Calculated properties

BaCdSbF [P4/nmm] by DFT-r2SCAN -> lattice constant a 4.618 Å, unit-cell edge length c 9.776 Å, theoretical density 6.219 g/cm3, average nearest-neighbor distance 2.811 Å, separation of the closest pair of atoms 2.681 Å; vs experiment: a = 4.579 Å (single crystal, 200 K, single-crystal diffraction)
wurtzite aluminum phosphide (10$\bar{1}$0) surface [P6$_3$mc, #186], 6.7 Å film by LAK (remark: doubtful: it includes the strain energy of another functional's geometry) -> specific surface energy 0.9 J m⁻²